Simulation summary

Sr4Fe3F14 [P-62m] was studied in PBE+U, where its lattice constant a equals 6.972 Å and its cell length c equals 7.227 Å. InGaAlN₃ [Cc] (+1.6% uniaxial strain along [010]) was studied in PET-OMAD-S (machine-learned potential), where its ΔE vs. the undeformed cell equals 2.251 meV per atom and its uniaxial normal stress (compression negative) equals 3.658 GPa. cubic ZnIn2S4 [Fd-3m] was studied in PBEsol, where its polycrystalline Poisson's ratio ν (Hill average) equals 0.325, its aggregate compressional wave velocity VP equals 4.982 km/s, its polycrystalline shear wave velocity equals 2.535 km/s and its ΘD (elastic) equals 305.8 K. Within rSCAN, Sn2SbIn [Fm-3m] (remark: doubtful) is found to have an electronic density of states near the Fermi level (within about 0.2 eV) of 0.675 states/eV per atom and a mean carrier speed at the Fermi energy of 9.013 10⁵ m/s. CdZn4Se5 [I-4m2] (+1.6% uniaxial strain along [110], other dimensions held) was studied in PBE+D3, where its calculated band-gap energy equals 0.87 eV. Experimentally, Cd0.2Zn0.8Se (alloy, zincblende, F-43m) has a band gap of 2.37 eV (film, 300 K, spectroscopic ellipsometry). Fe₅Co₄Ni [P4/mmm] (+1% biaxial strain in the (001) plane) was studied in EAM (force field), where its atomic volume equals 11.4 Å^3/atom. Within r2SCAN+D3(BJ)-ATM, SbScSe₂Te [R3m] is found to have a directionally averaged hole effective mass (harmonic mean) of 0.449 mₑ. Fe₅Pt₃Ni₂ [P4/mmm] was studied in SevenNet-0 (machine-learned potential), where its bulk modulus B0 equals 193 GPa.